Calculated properties

GGA-PBE predicts that ordered In0.5GaAl0.5O3 (R3) (+1% equibiaxial strain in (0001)) has a cell length a of 5.194 Å, a c-axis lattice parameter of 13.56 Å, a crystal density of 5.932 g cm⁻³, an average nearest-neighbor distance of 1.964 Å, a minimum first-shell distance around Ga of 1.959 Å and a longest Ga bond length in the first coordination shell of 2.143 Å.
GGA-PBE gives Ba4HfO6 (R-3c) ((0001)-plane biaxial strain: +1%, cell clamped out of plane) (remark: doubtful) a strain-induced change in total energy of 1.755 meV per atom.
optB88-vdW gives orthorhombic N2SiZn (Pna21) an average volume per atom of 10.6 A^3/atom.
GGA-PBE predicts that Al2LaLuO6 (P-3m1) has an average volume per atom of 12.7 A^3/atom.
PET-OMat-S (machine-learned potential) predicts that TiVCo2Si2 (Pmc21) (+1.2% uniaxial strain along [001]) has an average volume per atom of 12.6 A^3/atom.
AM05 gives Ni3Y (Pm-3m) an average volume per atom of 13.6 A^3/atom. Experiment gives Ni3Y (R-3m) a volume of 14.57 Å³/atom (diffraction).
GGA-PBEsol predicts that GePb3Sn3 (Cm) has a density of states within about 0.4 eV of the Fermi energy of 0.192 states/eV per atom.
DFT-LDA gives LaPd2Ge2 (I4/mmm) (at 8 GPa) an average volume per atom of 17.5 A^3/atom.